{"formula": "orthorhombic HfZrMo2Si2", "sg": "Pmc21, no. 26", "xc": "DFT (r2SCAN)", "electronic density of states near the Fermi level (within about 0.4 eV) [states/eV per atom]": 0.422}
{"formula": "CaMg14Nb", "sg": "P-6m2", "xc": "r²SCAN+D3(BJ)", "electronic density of states near the Fermi level (within about 0.4 eV) [states/eV per atom]": 0.560}
{"formula": "Ba10InAl10Bi", "sg": "Pmm2", "xc": "DFT (r2SCAN)", "electronic density of states near the Fermi level (within about 0.4 eV) [states/eV per atom]": 0.452}
{"formula": "Ag3Co3Sn2", "sg": "R3m", "case": "spins ferromagnetic", "xc": "DFT-PBE", "electronic density of states near the Fermi level (within about 0.4 eV) [states/eV per atom]": 0.869, "DOS spin polarization near EF [%]": -48.28, "max. atomic spin moment ms [μ_B]": 1.280}
{"formula": "orthorhombic SrHfMo2P6", "sg": "Pma2, no. 28", "case": "+1.5% (001) biaxial strain, out-of-plane dimension fixed", "xc": "DFT-PBEsol", "electronic density of states near the Fermi level (within about 0.4 eV) [states/eV per atom]": 0.430, "energy relative to the unstrained structure [meV atom⁻¹]": 6.250, "direction-averaged in-plane stress σip (positive for tension) [GPa]": 3.813}
{"formula": "InBN2", "sg": "P3m1", "xc": "rev-vdW-DF2", "electronic density of states near the Fermi level (within about 0.4 eV) [states/eV per atom]": 0.420}
{"formula": "orthorhombic Mn2FeCo3Ni6", "sg": "Pmm2, no. 25", "xc": "DFT-PBE", "electronic density of states near the Fermi level (within about 0.4 eV) [states/eV per atom]": 1.075, "DOS spin polarization near EF [%]": -17.63, "max. atomic spin moment ms [μ_B]": 3.059}
{"formula": "β-Co", "case": "spin-polarized, FM", "xc": "DFT (r2SCAN)", "electronic density of states near the Fermi level (within about 0.4 eV) [states/eV per atom]": 0.738, "DOS spin polarization near EF [%]": -68.14, "max. atomic spin moment ms [μ_B]": 1.953, "measured": "Co (cubic close-packed (fcc), nanocrystalline, Fm-3m): ordered moment = 1.8 μB (film, 21.6 nm, for Co, 300 K, SQUID magnetometry)"}
{"formula": "monoclinic ordered Si0.25Ge1.75Mo", "sg": "Pm, no. 6", "case": "+1% (001) biaxial strain, out-of-plane dimension fixed", "xc": "rev-vdW-DF2", "electronic density of states near the Fermi level (within about 0.4 eV) [states/eV per atom]": 0.156, "energy relative to the unstrained structure [meV atom⁻¹]": 3.547, "direction-averaged in-plane stress σip (positive for tension) [GPa]": 3.449}
{"formula": "skutterudite NiSb3", "xc": "DFT-PBE", "electronic density of states near the Fermi level (within about 0.4 eV) [states/eV per atom]": 0.511}
{"formula": "cubic CoFeGa4O8", "sg": "F-43m, no. 216", "case": "external pressure of 9 GPa", "xc": "DFT-PBEsol", "remark": "doubtful", "electronic density of states near the Fermi level (within about 0.4 eV) [states/eV per atom]": 0.327, "DOS spin polarization near EF [%]": -98.92}
{"formula": "Hf3Nb3C2N4", "sg": "C2/m", "xc": "DFT-PBEsol", "electronic density of states near the Fermi level (within about 0.4 eV) [states/eV per atom]": 0.338}
{"formula": "monoclinic TiMo5N6", "sg": "C2/m, no. 12", "xc": "DFT (r2SCAN)", "electronic density of states near the Fermi level (within about 0.4 eV) [states/eV per atom]": 0.381}
{"formula": "hexagonal Sb", "sg": "P63/mmc, no. 194", "xc": "rev-vdW-DF2", "remark": "doubtful", "electronic density of states near the Fermi level (within about 0.4 eV) [states/eV per atom]": 0.456}
{"formula": "orthorhombic RhPtO4", "sg": "Pmmm, no. 47", "case": "+2.4% (001) biaxial strain, out-of-plane dimension fixed", "xc": "DFT-PBEsol", "electronic density of states near the Fermi level (within about 0.4 eV) [states/eV per atom]": 0.652}
{"formula": "WHfIr2O8", "sg": "Pmmm", "xc": "DFT-PBE", "electronic density of states near the Fermi level (within about 0.4 eV) [states/eV per atom]": 0.415}
{"formula": "tetragonal ordered Zr0.25Ti0.75Se2", "sg": "P-4m2, no. 115", "xc": "DFT-PBE", "electronic density of states near the Fermi level (within about 0.4 eV) [states/eV per atom]": 0.371}
{"formula": "monoclinic ordered Ta0.25Nb0.75S2", "sg": "P2/m, no. 10", "xc": "PW91", "electronic density of states near the Fermi level (within about 0.4 eV) [states/eV per atom]": 0.560}
{"formula": "orthorhombic Ru5CuAl6", "sg": "Cmmm, no. 65", "xc": "DFT-PBE", "electronic density of states near the Fermi level (within about 0.4 eV) [states/eV per atom]": 0.489}
{"formula": "TaHf3Se2Te6", "sg": "P3m1", "xc": "vdW-DF2", "electronic density of states near the Fermi level (within about 0.4 eV) [states/eV per atom]": 0.455}
{"formula": "trigonal Cr2WMoN4", "sg": "P3m1, no. 156", "case": "(0001) biaxial strain, ε = -1.2%", "xc": "DFT-PBE", "remark": "doubtful", "electronic density of states near the Fermi level (within about 0.4 eV) [states/eV per atom]": 0.583}
{"formula": "monoclinic MoMn3O8", "sg": "P2/m, no. 10", "case": "(001) biaxial strain, ε = +2%", "xc": "DFT (LDA)", "remark": "doubtful", "electronic density of states near the Fermi level (within about 0.4 eV) [states/eV per atom]": 0.379, "DOS spin polarization near EF [%]": 4.52}
{"formula": "hexagonal Sn4C3Ge", "sg": "P63mc, no. 186", "xc": "LAK", "electronic density of states near the Fermi level (within about 0.4 eV) [states/eV per atom]": 0.151}
{"formula": "orthorhombic MnNi", "sg": "Amm2, no. 38", "xc": "DFT (LDA)", "electronic density of states near the Fermi level (within about 0.4 eV) [states/eV per atom]": 1.434, "max. atomic spin moment ms [μ_B]": 0.006}
{"formula": "Pt3PdSi2", "sg": "Amm2", "case": "-1% biaxial strain in the (010) plane", "xc": "DFT-PBEsol", "electronic density of states near the Fermi level (within about 0.4 eV) [states/eV per atom]": 0.182, "energy relative to the unstrained structure [meV atom⁻¹]": 1.717, "direction-averaged in-plane stress σip (positive for tension) [GPa]": -1.976}
{"formula": "orthorhombic MnFe2Pd4Ni5", "sg": "Pmm2, no. 25", "case": "(001) biaxial strain, ε = -1%", "xc": "DFT (LDA)", "electronic density of states near the Fermi level (within about 0.4 eV) [states/eV per atom]": 0.998, "DOS spin polarization near EF [%]": -34.03, "max. atomic spin moment ms [μ_B]": 3.331}
{"formula": "monoclinic TaMo3S6Se2", "sg": "Pm, no. 6", "case": "(001) biaxial strain, ε = +2%", "xc": "DFT-PBEsol", "electronic density of states near the Fermi level (within about 0.4 eV) [states/eV per atom]": 0.245}
{"formula": "Fe", "sg": "I4/mmm", "xc": "DFT (r2SCAN)", "electronic density of states near the Fermi level (within about 0.4 eV) [states/eV per atom]": 1.104, "max. atomic spin moment ms [μ_B]": 2.504, "measured": "Fe (γ, Fm-3m): ordered moment = 0.7 μB (for Fe, neutron diffraction)"}
{"formula": "Ta2NbN3", "sg": "P-62m", "case": "-1% biaxial strain in the (0001) plane", "xc": "AM05", "electronic density of states near the Fermi level (within about 0.4 eV) [states/eV per atom]": 0.075}
{"formula": "TiVSi2", "sg": "Pmm2", "case": "+2.4% biaxial strain in the (010) plane", "xc": "DFT-PBE", "electronic density of states near the Fermi level (within about 0.4 eV) [states/eV per atom]": 0.718, "direction-averaged in-plane stress σip (positive for tension) [GPa]": 3.793}
{"formula": "orthorhombic MnFePt2", "sg": "Pmmm, no. 47", "case": "+0.8% axial strain in the [010] direction", "xc": "DFT-PBE", "electronic density of states near the Fermi level (within about 0.4 eV) [states/eV per atom]": 0.642, "max. atomic spin moment ms [μ_B]": 3.575, "energy relative to the unstrained structure [meV atom⁻¹]": 0.436, "tension-positive uniaxial stress [GPa]": 1.349}
{"formula": "W6AlSiC4", "sg": "P-6m2", "case": "-2% uniaxial strain along [1-100]", "xc": "DFT-PBE", "electronic density of states near the Fermi level (within about 0.4 eV) [states/eV per atom]": 0.620}